Simulation summary

Experimentally, MgMnO3 (R-3) has an ordered moment of 2.527 μB (for Mn, 3 K, powder neutron diffraction). MgMnO3 (Pnma) was studied in HSE06, where its magnitude of the largest Mn magnetic moment within atomic spheres equals 2.58 μB.

Within HSE06, Fr<sub>2</sub>Cu<sub>3</sub>ZrF<sub>12</sub> (R-3m, no. 166) is found to have a magnitude of the largest Cu magnetic moment within atomic spheres of 0.82 μB.

Within r2SCAN, Ni<sub>3</sub>RhAl<sub>4</sub> (P4/mmm, no. 123) is found to have a G of 96.3 GPa, an E of 246 GPa, a Poisson ratio (ν) of 0.28, a crystal density of 6.62 g/cc, a bulk modulus of elasticity of 186 GPa and an A<sub>U</sub> of 0.72.

FeGeOSe (Pca2<sub>1</sub>, no. 29) was studied in r2SCAN+rVV10, where its total magnetic moment per atom equals 0.00 μB/atom.

Within r2SCAN+U, Rb<sub>3</sub>SrNp<sub>2</sub>O<sub>9</sub> (P3m1, no. 156) is found to have an average Bader volume per Rb atom of 23.6 Å^3, an average Bader volume per Sr atom of 16.6 Å^3, an average Bader volume per Np atom of 13.8 Å^3 and an average Bader volume per O atom of 15.4 Å^3.

RbCaZnF<sub>6</sub> (Imma, no. 74) was studied in HSE06, where its theoretical band gap equals 1.81 eV.

TaIr<sub>2</sub>Ge<sub>2</sub> (Pnnm, no. 58) was studied in r2SCAN, where its Ge–Ge nearest-neighbor distance equals 2.48 Å, its Ir–Ge nearest-neighbor distance equals 2.50 Å and its Ta–Ir nearest-neighbor distance equals 2.76 Å.

Within r2SCAN+rVV10, C<sub>30</sub>H<sub>22</sub> (P-1, no. 2) is found to have an effective hole mass 5° away from the [1−10] direction of 1.8 m_0, an effective mass of holes at 16° to the ab-plane normal of 3.5 m_0 and an effective hole mass 20° away from the [110] direction of 33 m_0.

Within r2SCAN+rVV10, PtAuBi<sub>4</sub> (P2<sub>1</sub>/c, no. 14) is found to have a cell volume per atom of 26.6 Å³ per atom.

Within r2SCAN, ZnInGa<sub>4</sub> (C2/m, no. 12) is found to have a heat of formation of 0.09 eV atom⁻¹.

Within r2SCAN, Mn2Ir (Pnma) is found to have a Mn–Ir nearest-neighbor distance of 2.60 Å and a Mn–Mn nearest-neighbor distance of 2.65 Å.

Within r2SCAN+rVV10, K<sub>2</sub>U<sub>3</sub>SnS<sub>8</sub> (R3m, no. 160) is found to have a heat of formation of -1.50 eV atom⁻¹.